When trigonal samarium gallium titanium oxide Sm$_3$Ga$_5$TiO$_{14}$ in P3 is calculated with r2SCAN, the mean atomic volume is 12.4 Å3/atom.
When orthorhombic intermetallic Ta$_2$V$_3$Ga in Cmcm is calculated with r2SCAN, the mean atomic volume is 14.9 Å3/atom.
When cubic intermetallic Ca$_3$Rh$_4$Sn$_4$ in I$\bar{4}$3m is calculated with r2SCAN, the mean atomic volume is 23.1 Å3/atom.
When tetragonal intermetallic Pt$_4$Ag$_4$Cd in I4/mmm is calculated with r2SCAN, the mean atomic volume is 16.4 Å3/atom.
When tetragonal nickel sulfide NiS$_2$ in P$\bar{4}$m2 is calculated with r2SCAN, the mean atomic volume is 18.9 Å3/atom. When NiS2 (Pa-3) is measured, the volume is 15.32 Å³/atom (295 K, diffraction).
We ran PBE on tetragonal ZrAsS in P4/nmm and found that its mean atomic volume is 18.5 Å3/atom.
When cubic intermetallic TiNb$_2$Re in F$\bar{4}$3m is calculated with r2SCAN, the mean atomic volume is 16.4 Å3/atom.
When tetragonal intermetallic MgIrSn$_4$ in P4/nbm is calculated with r2SCAN, the mean atomic volume is 21.9 Å3/atom.
We ran r²SCAN+rVV10 on tetragonal NaCs$_2$SbS$_4$ in I$\bar{4}$2m and found that its mean atomic volume is 31.3 Å3/atom.
When cubic Ti$_6$SbSe in Pm$\bar{3}$ is calculated with PBE, the mean atomic volume is 16.9 Å3/atom.
We ran r2SCAN on LiScAs in Pnma and found that its mean atomic volume is 17.2 Å3/atom.
When rhombohedral ScGeO$_2$N in R3m is calculated with r²SCAN+rVV10, the mean atomic volume is 10.8 Å3/atom.
We ran r2SCAN on rhombohedral TlAl$_3$B$_4$O$_{12}$ in R32 and found that its mean atomic volume is 8.9 Å3/atom.
When tetragonal intermetallic K$_2$SnBi in P4/mmm is calculated with r²SCAN+rVV10, the mean atomic volume is 32.3 Å3/atom.
We ran r²SCAN+D4 on PtUO4 in Immm and found that its mean atomic volume is 15.1 Å3/atom.
We ran r²SCAN+rVV10 on orthorhombic RbK2Te3 in Cmcm and found that its mean atomic volume is 42.2 Å3/atom.